Al4AuGe2Sr (space group R-3m, rhombohedral); r2SCAN meta-GGA; strontium electric field gradient (Vzz): -0.55 ×10²¹ V/m²; asymmetry parameter of the electric field gradient at Sr: 0.00; magnitude of e²qQ/h at the Sr site: 4.06 MHz; max. NQR freq. (Sr): 0.677 MHz; germanium electric field gradient (Vzz): -2.73 ×10²¹ V/m²; asymmetry parameter of the electric field gradient at Ge: 0.00
SiTi2 (space group Pnma, orthorhombic); r2SCAN meta-GGA; silicon electric field gradient (Vzz): 3.05 ×10²¹ V/m²; asymmetry parameter of the electric field gradient at Si: 0.37
InIrO6Ti (space group P42nm, tetragonal); r2SCAN meta-GGA; indium electric field gradient (Vzz): 7.61 ×10²¹ V/m²; asymmetry parameter of the electric field gradient at In: 0.64; magnitude of e²qQ/h at the In site: 142 MHz; max. NQR freq. (In): 22.9 MHz; titanium electric field gradient (Vzz): 3.32 ×10²¹ V/m²; asymmetry parameter of the electric field gradient at Ti: 0.51
Na5AlO4 (space group Pmmn); r2SCAN meta-GGA; aluminum electric field gradient (Vzz): 0.82 ×10²¹ V/m²; asymmetry parameter of the electric field gradient at Al: 0.43; magnitude of e²qQ/h at the Al site: 2.92 MHz; max. NQR freq. (Al): 0.846 MHz
Bi2Ca2In (space group P63/mmc, hexagonal); r²SCAN+rVV10; calcium electric field gradient (Vzz): 0.53 ×10²¹ V/m²; asymmetry parameter of the electric field gradient at Ca: 0.00; magnitude of e²qQ/h at the Ca site: 0.522 MHz; max. NQR freq. (Ca): 0.112 MHz; indium electric field gradient (Vzz): 5.39 ×10²¹ V/m²; asymmetry parameter of the electric field gradient at In: 0.00
As2S3 (space group R-3m); r²SCAN+rVV10; arsenic electric field gradient (Vzz): -0.20 ×10²¹ V/m²; asymmetry parameter of the electric field gradient at As: 0.00; magnitude of e²qQ/h at the As site: 1.51 MHz; max. NQR freq. (As): 0.755 MHz; vs measured: As2S3 (P21/c): NQR frequency 71.94 MHz (for As, the higher of two lines of ⁷⁵As, at room temperature, by spin-echo nuclear quadrupole resonance, on a coarse powder)
CaS6Sc5 (space group C2/m, monoclinic); r2SCAN meta-GGA; calcium electric field gradient (Vzz): -0.17 ×10²¹ V/m²; asymmetry parameter of the electric field gradient at Ca: 0.00; magnitude of e²qQ/h at the Ca site: 0.171 MHz; max. NQR freq. (Ca): 0.037 MHz
Ag4ScZr (space group P4/mmm, tetragonal); r2SCAN meta-GGA; scandium electric field gradient (Vzz): 0.83 ×10²¹ V/m²; asymmetry parameter of the electric field gradient at Sc: 0.00; magnitude of e²qQ/h at the Sc site: 4.40 MHz; max. NQR freq. (Sc): 0.943 MHz; zirconium electric field gradient (Vzz): 3.37 ×10²¹ V/m²; asymmetry parameter of the electric field gradient at Zr: 0.00
CoCu2F6Na (space group P1, triclinic); r²SCAN+U; sodium electric field gradient (Vzz): -0.52 ×10²¹ V/m²; asymmetry parameter of the electric field gradient at Na: 0.98; magnitude of e²qQ/h at the Na site: 1.30 MHz; max. NQR freq. (Na): 0.745 MHz; cobalt electric field gradient (Vzz): 8.88 ×10²¹ V/m²; asymmetry parameter of the electric field gradient at Co: 0.23
Sc2Zn7 (space group Cmcm); r2SCAN meta-GGA; scandium electric field gradient (Vzz): -1.01 ×10²¹ V/m²; asymmetry parameter of the electric field gradient at Sc: 0.15; magnitude of e²qQ/h at the Sc site: 5.38 MHz; max. NQR freq. (Sc): 1.15 MHz
PPd5Zn2 (space group Pbam, orthorhombic); r2SCAN meta-GGA; zinc electric field gradient (Vzz): 3.39 ×10²¹ V/m²; asymmetry parameter of the electric field gradient at Zn: 0.26; magnitude of e²qQ/h at the Zn site: 9.99 MHz; max. NQR freq. (Zn): 2.96 MHz; phosphorus electric field gradient (Vzz): 4.26 ×10²¹ V/m²; asymmetry parameter of the electric field gradient at P: 0.42
alarsite (AlAsO4); r2SCAN meta-GGA; aluminum electric field gradient (Vzz): 0.72 ×10²¹ V/m²; asymmetry parameter of the electric field gradient at Al: 0.57; magnitude of e²qQ/h at the Al site: 2.56 MHz; max. NQR freq. (Al): 0.726 MHz; arsenic electric field gradient (Vzz): 1.37 ×10²¹ V/m²; asymmetry parameter of the electric field gradient at As: 0.85
ThCr2Si2-type TlCo2S2 (space group I4/mmm); r2SCAN meta-GGA; thallium electric field gradient (Vzz): -1.08 ×10²¹ V/m²; asymmetry parameter of the electric field gradient at Tl: 0.00; cobalt electric field gradient (Vzz): 1.85 ×10²¹ V/m²; asymmetry parameter of the electric field gradient at Co: 0.00; magnitude of e²qQ/h at the Co site: 18.7 MHz; max. NQR freq. (Co): 4.02 MHz
Ag2BaCl6Cs2 (space group C2/m, monoclinic); r²SCAN+rVV10; barium electric field gradient (Vzz): -8.21 ×10²¹ V/m²; asymmetry parameter of the electric field gradient at Ba: 0.65; magnitude of e²qQ/h at the Ba site: 46.8 MHz; max. NQR freq. (Ba): 25.0 MHz
LiPmS2 (space group R-3m, rhombohedral); r2SCAN meta-GGA; lithium electric field gradient (Vzz): 0.028 ×10²¹ V/m²; asymmetry parameter of the electric field gradient at Li: 0.00; magnitude of e²qQ/h at the Li site: 0.027 MHz; max. NQR freq. (Li): 0.013 MHz; sulfur electric field gradient (Vzz): -0.35 ×10²¹ V/m²; asymmetry parameter of the electric field gradient at S: 0.00
C8H16Cl2S2Se (space group C2/c); r²SCAN+rVV10; selenium electric field gradient (Vzz): -98.3 ×10²¹ V/m²; asymmetry parameter of the electric field gradient at Se: 0.16; sulfur electric field gradient (Vzz): -14.4 ×10²¹ V/m²; asymmetry parameter of the electric field gradient at S: 0.90; magnitude of e²qQ/h at the S site: 24.1 MHz; max. NQR freq. (S): 13.6 MHz
Co3CrSc2 (space group P63/mmc, hexagonal); r2SCAN meta-GGA; scandium electric field gradient (Vzz): -0.73 ×10²¹ V/m²; asymmetry parameter of the electric field gradient at Sc: 0.00; magnitude of e²qQ/h at the Sc site: 3.88 MHz; max. NQR freq. (Sc): 0.832 MHz; chromium electric field gradient (Vzz): -5.26 ×10²¹ V/m²; asymmetry parameter of the electric field gradient at Cr: 0.00
Sc2VO4(AsO4) (space group I-4m2); r2SCAN meta-GGA; vanadium electric field gradient (Vzz): -4.05 ×10²¹ V/m²; asymmetry parameter of the electric field gradient at V: 0.00; magnitude of e²qQ/h at the V site: 5.09 MHz; max. NQR freq. (V): 1.09 MHz; arsenic electric field gradient (Vzz): -2.98 ×10²¹ V/m²; asymmetry parameter of the electric field gradient at As: 0.00
F6NiPuTl (space group P-31c, trigonal); r²SCAN+U; fluorine electric field gradient (Vzz): 4.83 ×10²¹ V/m²; asymmetry parameter of the electric field gradient at F: 0.57
FeNi4Al5 (space group P4/mmm); r2SCAN meta-GGA; iron electric field gradient (Vzz): 0.56 ×10²¹ V/m²; asymmetry parameter of the electric field gradient at Fe: 0.50
F4GeMn (space group Pmn21, orthorhombic); r²SCAN+U; manganese electric field gradient (Vzz): -4.85 ×10²¹ V/m²; asymmetry parameter of the electric field gradient at Mn: 0.69; magnitude of e²qQ/h at the Mn site: 38.7 MHz; max. NQR freq. (Mn): 10.8 MHz; germanium electric field gradient (Vzz): -16.3 ×10²¹ V/m²; asymmetry parameter of the electric field gradient at Ge: 0.03
GaNiSc4 (space group C2/c, monoclinic); r2SCAN meta-GGA; nickel electric field gradient (Vzz): -2.26 ×10²¹ V/m²; asymmetry parameter of the electric field gradient at Ni: 0.51; magnitude of e²qQ/h at the Ni site: 8.85 MHz; max. NQR freq. (Ni): 4.61 MHz; gallium electric field gradient (Vzz): 7.48 ×10²¹ V/m²; asymmetry parameter of the electric field gradient at Ga: 0.46
B6MnY2 (space group Pbam, orthorhombic); r2SCAN meta-GGA; manganese electric field gradient (Vzz): 6.03 ×10²¹ V/m²; asymmetry parameter of the electric field gradient at Mn: 0.68; magnitude of e²qQ/h at the Mn site: 48.1 MHz; max. NQR freq. (Mn): 13.4 MHz
RbAg(SO4)2 (space group P-1); r2SCAN meta-GGA; sulfur electric field gradient (Vzz): -4.15 ×10²¹ V/m²; asymmetry parameter of the electric field gradient at S: 0.82; magnitude of e²qQ/h at the S site: 6.96 MHz; max. NQR freq. (S): 3.85 MHz